Simulation summary

VMn3Se6 (R-3), +1.6% biaxial strain in the (0001) plane by OFR2 => density of states within about 0.2 eV of the Fermi level 0.523 states/eV per atom, spin polarisation near the Fermi level 98.61 %, largest spin moment on one atom 4.064 μB
BaPb2Te3 (P-3m1, trigonal), (0001) plane strained biaxially by +1%, remaining dimensions unchanged by DFT-PBEsol => electron effective mass 0.17 electron masses
A15 V3Pd, sheared by +3.38% between the [001] and [110] axes by AM05 => density of states within about 0.2 eV of the Fermi level 1.618 states/eV per atom
CTe2 (Pbcn), at 2 GPa by HSE06+D3 => calculated band gap 0.6 eV
α-molybdenum trioxide, +1.6% biaxial strain parallel to (010) by DFT-HSE06 => calculated smallest direct gap 4.395 eV; vs lab value: MoO3 (orthorhombic alpha-MoO3, Pnma): smallest direct gap 3.2 eV (nanostructure, diffuse reflectance spectroscopy)
ordered Zr0.25Ti0.75Se3 (Cm, monoclinic) by HSE06+D3 => calculated smallest direct gap 0.900 eV
Ga2SeS (P21/m) by r2SCANh => calculated band gap 2.2 eV
C7H5NO5 (P-1, triclinic), +0.75% biaxial strain parallel to (001) by HSE06+D3 => volume 10 Å³ per atom; vs lab value: unstrained C7H5NO5 (P-1): volume 9.91 Å³/atom (120 K, diffraction)
Fe6Cu3PdNi2 (P4/mmm, tetragonal) by SevenNet-0 (machine-learned potential) => volume 12 Å³ per atom
WVO4 (I41md, tetragonal), +3% [100] uniaxial strain by DFT-PBEsol => density of states within about 0.4 eV of the Fermi level 0.410 states/eV per atom, energy relative to the unstrained cell 11.47 meV/atom, uniaxial stress, positive in tension 12.50 GPa
Hf2OsAl3 (P63/mmc, hexagonal) by DFT-r2SCAN => volume 17 Å³ per atom
MoPtTi (Cmmm) by DFT-HSE06 => volume 15 Å³ per atom
Ti3Pt4Bi4 (I-42m, tetragonal), (100) plane strained biaxially by +2%, remaining dimensions unchanged by DFT-HSE06 => mean distance to the nearest neighbour 2.695 Å, shortest distance from Pt to its first shell of neighbours 2.631 Å, longest distance from Pt to its first shell of neighbours 2.816 Å
HfRuSi (Pnma) by DFT-PBEsol => formation energy -1.0 eV per atom
tetragonal rutile tin dioxide, +3% biaxial strain parallel to (100) by DFT-HSE06 => calculated smallest direct gap 2.555 eV, hole mass (harmonic mean over directions) 1.540 m_e, energy relative to the unstrained cell 19.73 meV/atom, mean in-plane stress, positive in tension 8.641 GPa; vs lab value: unstrained SnO2 (rutile, P42/mnm): band gap 3.8 eV (powder, UV-vis-NIR diffuse reflectance)
Ti6O (P-31c, trigonal), +2.4% biaxial strain parallel to (10-10) by DFT-r2SCAN => density of states within about 0.4 eV of the Fermi level 0.794 states/eV per atom, energy relative to the unstrained cell 9.370 meV/atom, mean in-plane stress, positive in tension 4.683 GPa